UNiSn (F-43m): calculated and measured properties

Lattice constant a: expt.: 6.384 Å (diffraction); 6.385 Å (MgAgAs type, X-ray diffraction); 6.39 Å (diffraction) | calculated: DFT (PBEsol) 6.296 Å
Volume: expt.: 21.69 Å³/atom (diffraction); 21.74 Å³/atom (diffraction); 21.92 Å³/atom (diffraction); 21.68 Å³/atom (diffraction) | calculated: DFT (PBE) 21.84 Å³/atom; DFT (r2SCAN) 21.9 Å³/atom
Band gap: expt.: 0.06 eV (activated electrical resistivity); 0.12 eV (activated electrical resistivity) | calculated: DFT (r2SCAN) 0.00 eV; DFT (PBE) 0.00 eV